1. rhombohedral ordered Si0.5Ge0.5 (space group R-3m), +2% uniaxial strain along [11-20]: PBE lattice constant c 19.36 Å, density 3.738 g/cm³, mean distance to the nearest neighbour 2.398 Å, shortest distance from Ge to its first shell of neighbours 2.432 Å, longest distance from Ge to its first shell of neighbours 2.497 Å, mean transverse strain -0.386 %
2. hexagonal La5AgPb3 (space group P6_3/mcm), +2.4% biaxial strain in the (10-10) plane: r2SCAN lattice constant c 7.172 Å, density 7.832 g/cm³, mean distance to the nearest neighbour 3.303 Å, shortest distance from La to its first shell of neighbours 3.175 Å, longest distance from La to its first shell of neighbours 3.765 Å, strain normal to the (10-10) plane -1.932 % [measured: unstrained La5AgPb3 (P63/mcm): a = 9.773, c = 6.89 Å (powder X-ray diffraction)]
3. hcp elemental cadmium, -1.5% biaxial strain in the (10-10) plane: PBEsol lattice constant c 5.551 Å, density 9.008 g/cm³, mean distance to the nearest neighbour 2.897 Å, shortest distance from Cd to its first shell of neighbours 2.897 Å, longest distance from Cd to its first shell of neighbours 3.290 Å, strain normal to the (10-10) plane 1.211 % [measured: unstrained Cd (hcp, P63/mmc): a = 2.973, c = 5.618 Å (300 K), density = 8.64 g/cm³ (293 K)]
4. rhombohedral Fe3Co4 (space group R-3m), +0.8% uniaxial strain along [11-20]: LDA lattice constant c 40.89 Å, density 9.938 g/cm³, mean distance to the nearest neighbour 2.372 Å, shortest distance from Fe to its first shell of neighbours 2.364 Å, longest distance from Fe to its first shell of neighbours 2.402 Å, mean transverse strain -0.180 %
5. rhombohedral CdInAlO4 (space group R3m), -0.8% biaxial strain in the (11-20) plane: PBEsol lattice constant c 26.78 Å, density 6.189 g/cm³, mean distance to the nearest neighbour 1.988 Å, shortest distance from O to its first shell of neighbours 1.835 Å, longest distance from O to its first shell of neighbours 2.213 Å, strain normal to the (11-20) plane 0.958 %
6. tetragonal ordered Cd0.2Zn0.8Se (space group I-4m2), -3% biaxial strain in the (100) plane: PBEsol lattice constant c 27.92 Å, density 5.624 g/cm³, mean distance to the nearest neighbour 2.430 Å, shortest distance from Se to its first shell of neighbours 2.407 Å, longest distance from Se to its first shell of neighbours 2.588 Å, strain normal to the (100) plane 2.717 %
7. ilmenite-type zinc metagermanate, -0.5% biaxial strain in the (10-10) plane: PBE lattice constant c 13.98 Å, density 6.027 g/cm³, mean distance to the nearest neighbour 1.924 Å, shortest distance from Zn to its first shell of neighbours 2.010 Å, longest distance from Zn to its first shell of neighbours 2.018 Å, strain normal to the (10-10) plane 0.406 % [measured: ZnGeO3 (ilmenite type, high-pressure phase, R-3): a = 4.957, c = 13.86 Å]
8. hexagonal BaPtCd (space group P-6m2): PBEsol (remark: doubtful) lattice constant c 4.397 Å
9. hexagonal TiCo (space group P-6m2): PBEsol (remark: doubtful) lattice constant c 3.756 Å
10. D022-TiGa3, +1.6% biaxial strain in the (100) plane: PBEsol lattice constant c 8.810 Å, density 6.880 g/cm³, mean distance to the nearest neighbour 2.654 Å, shortest distance from Ga to its first shell of neighbours 2.654 Å, longest distance from Ga to its first shell of neighbours 2.912 Å [measured: unstrained TiGa3 (D022, I4/mmm): a = 3.789, c = 8.734 Å]
11. La2FeAlO6 (space group I4/m), +3% biaxial strain in the (110) plane: PBE lattice constant c 7.990 Å
12. calomel (mercury monochloride): r²SCAN+D3(BJ) lattice constant c 11.04 Å, density 7.192 g/cm³, mean distance to the nearest neighbour 2.458 Å, shortest distance from Hg to another atom 2.458 Å [measured: a = 4.485, c = 10.955 Å (303 K, X-ray powder diffraction), density = 7.16 g/cm³ (calomel)]
13. rhombohedral Bi2RuFeO6 (space group R3), -3% biaxial strain in the (11-20) plane: PBEsol lattice constant c 12.89 Å, density 9.454 g/cm³, mean distance to the nearest neighbour 2.051 Å, shortest distance from Bi to its first shell of neighbours 2.309 Å, longest distance from Bi to its first shell of neighbours 2.517 Å, strain normal to the (11-20) plane 3.429 %
14. β-trisilicon tetranitride (space group P6_3/m), +2.4% uniaxial strain along [1-100]: PBE lattice constant c 2.920 Å, density 3.094 g/cm³, mean distance to the nearest neighbour 1.751 Å, shortest distance from N to its first shell of neighbours 1.749 Å, longest distance from N to its first shell of neighbours 1.766 Å, mean transverse strain -0.632 % [measured: unstrained Si3N4 (hexagonal, P63/m): a = 7.608, c = 2.911 Å (298 K, hexagonal form with the shorter c axis); unstrained Si3N4 (β, P63/m): density = 3.19 g/cm³ (x-ray diffraction)]
15. trigonal Ru6Ir (space group P-3m1), +1.6% biaxial strain in the (10-10) plane: r2SCAN lattice constant c 30.52 Å, density 13.58 g/cm³, mean distance to the nearest neighbour 2.664 Å, shortest distance from Ru to its first shell of neighbours 2.632 Å, longest distance from Ru to its first shell of neighbours 2.754 Å, strain normal to the (10-10) plane -1.033 %
16. hexagonal close-packed elemental ruthenium, -1.5% biaxial strain in the (10-10) plane: PBE lattice constant c 4.231 Å, density 12.45 g/cm³, mean distance to the nearest neighbour 2.630 Å, shortest distance from Ru to its first shell of neighbours 2.630 Å, longest distance from Ru to its first shell of neighbours 2.730 Å, strain normal to the (10-10) plane 1.021 % [measured: unstrained Ru (hcp, P63/mmc): a = 2.7, c = 4.27 Å (298 K); unstrained Ru (hexagonal, P63/mmc): density = 12.41 g/cm³ (293 K)]
17. hexagonal Ru7B3 (space group P6_3mc), -2% biaxial strain in the (10-10) plane: r2SCAN lattice constant c 4.616 Å, density 11.02 g/cm³, mean distance to the nearest neighbour 2.118 Å, shortest distance from Ru to its first shell of neighbours 2.102 Å, longest distance from Ru to its first shell of neighbours 2.216 Å, strain normal to the (10-10) plane 2.058 % [measured: unstrained Ru7B3 (P63mc): density = 10.789 g/cm³ (X-ray); unstrained Ru7B3 (hexagonal Ru7B3, P63mc): a = 7.463, c = 4.714 Å (ceramic, 300 K, powder XRD)]
18. tetragonal Ba2TiTaO6 (space group P4/mmm), -1.2% biaxial strain in the (100) plane: PBEsol lattice constant c 7.996 Å, density 7.675 g/cm³, mean distance to the nearest neighbour 2.153 Å, shortest distance from O to its first shell of neighbours 1.990 Å, longest distance from O to its first shell of neighbours 2.033 Å, strain normal to the (100) plane 0.709 %
19. tetragonal TiNbMo2O10 (space group P4mm): PBE (remark: doubtful) lattice constant c 4.212 Å
20. tetragonal ordered In0.8Al0.2As (space group I-4m2), -0.8% uniaxial strain along [100]: PBEsol lattice constant c 30.09 Å, density 5.304 g/cm³, mean distance to the nearest neighbour 2.582 Å, shortest distance from As to its first shell of neighbours 2.489 Å, longest distance from As to its first shell of neighbours 2.632 Å, mean transverse strain 0.227 %
21. tetragonal YMnBi2 (space group I4/mmm), +4.5% biaxial strain in the (100) plane: PBE lattice constant c 22.14 Å, density 8.509 g/cm³, mean distance to the nearest neighbour 3.065 Å, shortest distance from Mn to its first shell of neighbours 2.909 Å, longest distance from Mn to its first shell of neighbours 3.731 Å, strain normal to the (100) plane -3.808 %
22. trigonal CoNiAl (space group P3m1), -2.25% biaxial strain in the (10-10) plane: PBEsol lattice constant c 5.713 Å, density 7.199 g/cm³, mean distance to the nearest neighbour 2.414 Å, shortest distance from Co to its first shell of neighbours 2.410 Å, longest distance from Co to its first shell of neighbours 2.626 Å, strain normal to the (10-10) plane 2.053 %
23. WSiC2 (space group P63mc), -3.6% biaxial strain in the (10-10) plane: PBE lattice constant c 10.88 Å, density 8.677 g/cm³, mean distance to the nearest neighbour 1.903 Å, shortest distance from Si to its first shell of neighbours 1.857 Å, longest distance from Si to its first shell of neighbours 1.901 Å, strain normal to the (10-10) plane 3.064 %
24. corundum-type dititanium trioxide, +1% biaxial strain in the (10-10) plane: PBE lattice constant c 14.16 Å, density 4.477 g/cm³, mean distance to the nearest neighbour 2.027 Å, shortest distance from O to its first shell of neighbours 2.026 Å, longest distance from O to its first shell of neighbours 2.090 Å, strain normal to the (10-10) plane -0.916 % [measured: unstrained Ti2O3 (corundum type, R-3c): a = 5.148, c = 13.63 Å; unstrained Ti2O3 (trigonal, R-3c): density = 4.6 g/cm³]